When SnReSe₄ (tin rhenium selenide) in P6̄m2 (under +3.6% shear between [112̄0] and [11̄00]) is calculated with r²SCAN+rVV10, the electronic density of states near the Fermi level (within about 0.2 eV) is 0.443 states/eV per atom.
We ran rev-vdW-DF2 on MoReSe$_3$Te in #156 (at 1.5 GPa) and found that its electronic density of states near the Fermi level (within about 0.2 eV) is 0.586 states/eV per atom, its DOS spin polarization near E$_F$ is 8.12 % and its largest local spin magnetic moment μ$_{spin}$ is 0.324 μ_B.
We ran DFT-PBEsol on C$_2$GeMn$_6$Zn in #123 (+2.25% shear strain between [100] and [001]) and found that its electronic density of states near the Fermi level (within about 0.2 eV) is 0.773 states/eV per atom, its DOS spin polarization near E$_F$ is -42.37 %, its largest local spin magnetic moment μ$_{spin}$ is 2.137 μ_B, its energy relative to the unstrained structure is 1.096 meV per atom and its shear stress σ$_s$ is 1.508 GPa.
When N$_2$Zr$_3$ in #167 is calculated with DFT-r2SCAN, the electronic density of states near the Fermi level (within about 0.2 eV) is 0.391 states/eV per atom.
When TiCo in Pm-3m (at 12 GPa) is calculated with DFT-r2SCAN, the electronic density of states near the Fermi level (within about 0.2 eV) is 0.631 states/eV per atom, the average v$_F$ is 4.270 10⁵ m/s and the DOS spin polarization near E$_F$ is 66.93 %.
When S$_2$Ti in #164 is calculated with DFT-PBEsol, the electronic density of states near the Fermi level (within about 0.2 eV) is 0.192 states/eV per atom and the average v$_F$ is 3.486 10⁵ m/s.
When NaZn2 in P6/mmm is calculated with DFT-r2SCAN, the electronic density of states near the Fermi level (within about 0.2 eV) is 0.347 states/eV per atom.
We ran LAK on NiGe in P63/mmc and found that its electronic density of states near the Fermi level (within about 0.2 eV) is 0.448 states/eV per atom and its average v$_F$ is 7.471 10⁵ m/s.
When 1T-Se$_2$Ti (at 3 GPa) is calculated with rSCAN, the electronic density of states near the Fermi level (within about 0.2 eV) is 0.256 states/eV per atom and the average v$_F$ is 3.748 10⁵ m/s.
When C15 LaPt2 in Fd-3m is calculated with DFT-PBE, the electronic density of states near the Fermi level (within about 0.2 eV) is 0.384 states/eV per atom.
When Si$_4$Ti$_2$VZr in #25 (at 4 GPa) is calculated with DFT-r2SCAN, the electronic density of states near the Fermi level (within about 0.2 eV) is 0.485 states/eV per atom.
When fcc Cu is calculated with DFT-PBE, the electronic density of states near the Fermi level (within about 0.2 eV) is 0.298 states/eV per atom, the average v$_F$ is 10.91 10⁵ m/s, the G$_H$ is 47.86 GPa, the E$_{Hill}$ is 128.3 GPa, the C$_{11}$ is 167.0 GPa and the C$_{12}$ is 117.4 GPa. In the lab, it shows a shear modulus of 48.3 GPa (fcc), a Young's modulus of 117 GPa (hard temper), a C11 of 168.4 GPa (single crystal, 300 K) and a C12 of 123 GPa (fcc, single crystal, 298 K).